In the lab, unstrained InP (F-43m) shows a band gap of 1.34 eV (298 K).
Task: estimate the HSE06@PBE result for zinc-blende indium phosphide (F-43m) (-2.4% strain applied along the [110] axis).
Answer: calculated band gap 1.27 eV

In the lab, GaAs (F-43m) shows a volume of 22.59 Å³/atom (diffraction).
Q: What does bond-order (force field) give for zinc-blende gallium arsenide (F-43m)?
A: The atomic volume is 22.7 Å³/atom.

Q: What does PET-MAD-S 1.6+D3(BJ) (machine-learned potential) give for orthorhombic Ga2AlP3 (Imm2)?
A: The κ_l,avg (300 K) is 48.77 W/m·K and the lattice thermal conductivity (κ_xx + κ_yy + κ_zz)/3 at 300 K with one isotope per element is 49.92 W/m·K.

Experiment gives NiS (P63/mmc) a formation enthalpy of -92.8 kJ/mol (NiAs type, 298 K).
Task: estimate the r2SCAN result for alpha-nickel(II) sulfide (P63/mmc).
Answer: heat of formation -0.37 eV/atom